Task: estimate the PET-MAD-S 1.6 (machine-learned potential) result for ZnRhCuSi (F-43m) (remark: doubtful: the cell is unstable against strain in DFT).
Answer: elastic constant C11 135.7 GPa, elastic constant C12 170.8 GPa and elastic constant C44 55.51 GPa

Q: What does r²SCAN give for tetragonal Pd<sub>4</sub>PtNiMg<sub>6</sub> (I4/mmm, tetragonal) (under uniaxial strain of -1.6% in the [001] direction)?
A: The density of states within about 0.4 eV of the Fermi level is 0.309 states/eV per atom, the energy relative to the unstrained cell is 0.895 meV/atom and the uniaxial stress, positive in tension is -0.756 GPa.

Task: estimate the MACE-MPA-0 (machine-learned potential) result for Si2CGe (Fmm2) (-2.4% uniaxial strain along [001]).
Answer: lowest optical phonon at the zone centre (negative if imaginary) 140.3 cm⁻¹

Task: estimate the r2SCAN+rVV10 result for tetragonal PdTa (P4/nmm, tetragonal).
Answer: density of states within about 0.4 eV of the Fermi level 0.559 states/eV per atom

Q: What does WC give for ScSbO4 (Cmmm) (-3% biaxial strain in the (010) plane)?
A: The volume is 11.2 Å³ per atom.

Task: estimate the PBEsol on HSE06 bands with spin–orbit coupling result for tetragonal magnesium boron nitride (P4/mmm, tetragonal) (under biaxial strain of -0.8% in the (001) plane).
Answer: electron mobility at 300 K (mean over directions) 186.3 cm²/(V s), electron mobility at 300 K (in the strained plane, on average) 225.6 cm²/(V s) and electron mobility at 300 K (normal to the strained plane) 107.8 cm²/(V s)

Q: What does GGA-PBEsol give for cubic RuNbAs (F-43m, cubic)?
A: The bulk modulus is 201 GPa.

Task: estimate the optB88-vdW result for In4AlN4Sb (R3m) (remark: doubtful).
Answer: density of states within about 0.2 eV of the Fermi level 0.173 states/eV per atom

Task: estimate the r²SCAN result for MgHgO2 (R-3m).
Answer: hole mass (harmonic mean over directions) 1.345 m_e

Q: What does PET-MAD-S 1.6 (machine-learned potential) give for tetragonal Cu<sub>2</sub>SrSe<sub>2</sub> (I4/mmm, tetragonal)?
A: The shear modulus (Hill average) is 26.31 GPa, the Young's modulus (Hill average) is 69.47 GPa, the elastic constant C11 is 137.9 GPa, the elastic constant C12 is 14.32 GPa, the elastic constant C13 is 38.57 GPa and the elastic constant C33 is 120.1 GPa.

Task: estimate the DD-r2SCANH+SOC result for hexagonal lanthanum scandate (P-6m2, hexagonal).
Answer: calculated smallest direct gap 4.573 eV
Measurements on LaScO3 (Pnma) find a band gap of 6.0 eV (onset of optical conductivity).

Q: What does vdW-DF-C09 give for FeRhPt4 (Amm2) (on the lattice of FeRhNi4)?
A: The calculated band gap is 0.00 eV.

Q: What does r2SCAN+SOC give for monoclinic Au<sub>8</sub>Pt<sub>2</sub>NbTa (C2/m, monoclinic)?
A: The volume is 17.0 Å³ per atom.

Q: What does HSE give for tetragonal Co<sub>2</sub>ZrAs<sub>2</sub> (I4/mmm, tetragonal)?
A: The lowest optical phonon at the zone centre (negative if imaginary) is 107.2 cm⁻¹.

Q: What does HSE give for La6CoO12 (R-3)?
A: The hole mass (harmonic mean over directions) is 3.122 m_e and the largest spin moment on one atom is 2.507 μB.

Q: What does r²SCAN give for trigonal AlIn<sub>2</sub>SbAs<sub>2</sub> (P3m1, trigonal) (remark: without LO-TO splitting)?
A: The highest zone-center phonon frequency is 348 cm⁻¹.

Q: What does r²SCAN give for tetragonal Pd<sub>5</sub>YSi (P4/mmm, tetragonal)?
A: The density of states within about 0.2 eV of the Fermi level is 0.141 states/eV per atom.

Q: What does HSE give for rhombohedral ordered In<sub>0.8</sub>Al<sub>0.2</sub>N (R3m, rhombohedral)?
A: The calculated band gap is 0.96 eV.

Q: What does HSE give for Cs5AuO2Se (P4/mmm) (on the lattice of Cs5AuO2Te)?
A: The calculated band gap is 2.24 eV.

Q: What does GGA-PBEsol give for Ti2YS (R3m)?
A: The density of states within about 0.2 eV of the Fermi level is 1.207 states/eV per atom, the mean Fermi velocity is 1.753 10⁵ m/s, the shear modulus (Hill average) is 30.35 GPa, the Young's modulus (Hill average) is 80.76 GPa, the elastic constant C11 is 124.7 GPa and the elastic constant C12 is 60.01 GPa.

Q: What does PBEsol+DMFT give for TaFePtPd (I-4m2) (-1% biaxial strain in the (001) plane)?
A: The largest lasting moment of a d shell in the paramagnet is 1.922 μB, the largest instantaneous moment of a d shell is 2.360 μB and the mass enhancement of the quasiparticles is 3.655.

Q: What does AM05 give for tetragonal CaSiO<sub>2</sub>S (P4mm, tetragonal)?
A: The volume is 13.3 Å³ per atom.

Q: What does r²SCAN give for Ru2Pt3 (R-3m)?
A: The formation energy is -0.02 eV per atom.

Q: What does GGA-PBEsol give for tetragonal barium metatantalate (P4/mmm, tetragonal)?
A: The lowest optical phonon at the zone centre (negative if imaginary) is 67.75 cm⁻¹, the mean electronic relative permittivity is 5.484, the mean linear thermal expansion coefficient at 300 K is 7.164 10⁻⁶/K, the thermal expansion coefficient across the c axis at 300 K is -0.860 10⁻⁶/K, the thermal expansion coefficient along the c axis at 300 K is 23.21 10⁻⁶/K and the mean Grüneisen parameter at 300 K is 1.922.

Q: What does PBEsol+U give for rhombohedral HfZnO<sub>3</sub> (R3c, rhombohedral)?
A: The mean electronic relative permittivity is 4.628, the long-wavelength refractive index (mean over directions) is 2.151 and the birefringence (extraordinary less ordinary index) is -0.025.

Q: What does r²SCAN give for LaN (P63/mmc)?
A: The density is 5.917 g/cm³, the mean distance to the nearest neighbour is 2.479 Å, the lattice constant a is 4.294 Å, the lattice constant c is 5.374 Å and the mean distance from the La site to its 5 nearest neighbours is 2.562 Å.
Measurements on LaN (Fm-3m) find a density of 6.85 g/cm³.

Q: What does HSE give for monoclinic PbSnAu<sub>2</sub>Ag<sub>2</sub>O<sub>4</sub> (C2, monoclinic)?
A: The calculated band gap is 1.72 eV.

Q: What does GGA-PBEsol give for hexagonal Cu<sub>2</sub>Pt<sub>3</sub>Ca (P6/mmm, hexagonal) (keeping the BaPt<sub>3</sub>Cu<sub>2</sub> lattice)?
A: The Drude plasma energy (mean over directions) is 3.843 eV, the Drude plasma energy (in the basal plane) is 3.726 eV, the Drude plasma energy (along c) is 4.066 eV, the resistivity times mean free path, ρλ (mean over directions) is 15.85 10⁻¹⁶ Ω m², the resistivity times mean free path, ρλ (in the basal plane) is 15.92 10⁻¹⁶ Ω m² and the resistivity times mean free path, ρλ (along c) is 15.72 10⁻¹⁶ Ω m².

Task: estimate the HSE06+D3(BJ) result for Zn2SiGeSe6 (R3) (+0.75% uniaxial strain along [0001]) (remark: without LO-TO splitting).
Answer: highest zone-center phonon frequency 383 cm⁻¹

Task: estimate the LDA result for TaAs (I41md) (at 8 GPa).
Answer: calculated band gap 0.00 eV

Task: estimate the PET-OMAD-S (machine-learned potential) result for orthorhombic TiCu<sub>4</sub>Te<sub>2</sub>S<sub>2</sub> (Fmm2, orthorhombic).
Answer: transverse speed of sound in a polycrystal 2.277 km/s and elastic Debye temperature 280.8 K

Task: estimate the DD-RSH-CAM result for CaZnMo2O8 (I-4).
Answer: calculated band gap 5.12 eV